First-principles data

compound & space group & theory & volume per atom [A^3/atom] & measured \\
\hline
monoclinic Sr2CaCu6(BO3)6 & C2 & r²SCAN+U & 12 & - \\
orthorhombic YRe2SiC & Pnma & r²SCAN & 16 & - \\
fcc Ga & - & r²SCAN+rVV10 & 18 & Ga (Cmcm): volume = 18.68 Å³/atom (257 K, diffraction) \\
D019 Sc3In & - & r²SCAN+rVV10 & 23 & volume = 23.13 Å³/atom (diffraction) \\
rhombohedral V2Mo2O11 & R-3m & r²SCAN+rVV10 & 14 & - \\
beta-La2WO6 & - & HSE06 & 14 & La2WO6 (Pmn21): volume = 15.04 Å³/atom (298 K, diffraction) \\
monoclinic Ni2V8O15 & C2/c & r²SCAN+U & 10 & - \\
TlGa(SO4)2 & P321 & r²SCAN+U & 15 & - \\
orthorhombic Rb2SnO2 & P212121 & r²SCAN & 24 & volume = 24.10 Å³/atom (diffraction) \\
monoclinic FeSb3O7 & P21 & r²SCAN & 13 & - \\
triclinic Li4FeSbTe2O12 & P1 & r²SCAN & 10 & - \\
tetragonal Mg2FeAlPO3 & P4/nmm & r²SCAN & 11 & - \\